DFT results

Co5Sc6 [#139] | r2SCAN | surface energy of the lowest termination of the easiest face 0.84 J/m² | work function of the lowest termination of the easiest face 3.36 eV
As2Ge5Te8 [#164] | HSE06 | calculated least direct gap 0.34 eV | calculated band gap with spin-orbit coupling 0.10 eV
NiO2Rb2 [#139] | r2SCAN+rVV10 | volume 22 Å³ per atom; vs expt.: volume = 22.82 Å³/atom (diffraction)
β-magnesium molybdate, neutral oxygen vacancy | r2SCAN | change of the net moment by a vacancy 0.00 μB
Pd2ThY [#26] | r2SCAN | density 9.48 g/cm³ | energy above competing phases -8 meV/atom | cohesive energy 5.42 eV/atom | states at Fermi level 0.91 per eV per atom
NO2Zr5 [#15] | r2SCAN | shear modulus 110 GPa | Young's modulus 275 GPa
Sc5Pd2Bi [I4/mcm] | r2SCAN | shear modulus 22 GPa | Young's modulus 61 GPa
Hf3S2 (001) [#139] | r2SCAN+D4 | surface energy 0.3 J/m²
B2MgRh3 (21-31) [#191] | r2SCAN | surface energy 1.9 J/m²
Rh5Ti3 [#55] | r2SCAN | bulk modulus 225 GPa
O12Sc6Te [#148] | HSE06 | calculated band gap 5.4 eV
CuKS3Zr [#63] | DD-r2SCANH with spin-orbit coupling | excess of the least direct gap over the band gap by DD-r2SCANH 0.02 eV
Au2GeSSe2 [#36] | r2SCAN+rVV10 | density 7.72 g/cm³ | energy above competing phases 172 meV/atom | cohesive energy 3.39 eV/atom
Cd2HgSeTe2 [#119] | r2SCAN+rVV10 | calculated band gap 0.4 eV
Pd8SiSe15O40 [P1] | HSE06+D3 | formation energy -0.7 eV per atom
CeIrZn2 (112) [#63] | r2SCAN | work function 3.6 eV
AgBO4Zn2 [#14] | HSE06 | calculated least direct gap 2.69 eV
Ga2AlN3 [Cmc21], neutral Ga vacancy, Ga-rich | r2SCAN | formation energy 7.5 eV
AuBi2La [#129] | r2SCAN | calculated band gap 0.0 eV
PdAlSn [F-43m], (110) surface | r2SCAN | work function 4.7 eV
CuO8V3 [#12] | HSE06 | calculated least direct gap 2.60 eV
In2Mg3Sc3 [#123] | r2SCAN+rVV10 | calculated band gap 0.0 eV
BiInO4 [#65] | HSE06 | calculated band gap 0.7 eV
FeGa4Rh5 [#123], neutral rhodium vacancy | r2SCAN+rVV10 | change of the net moment by a vacancy 0.00 μB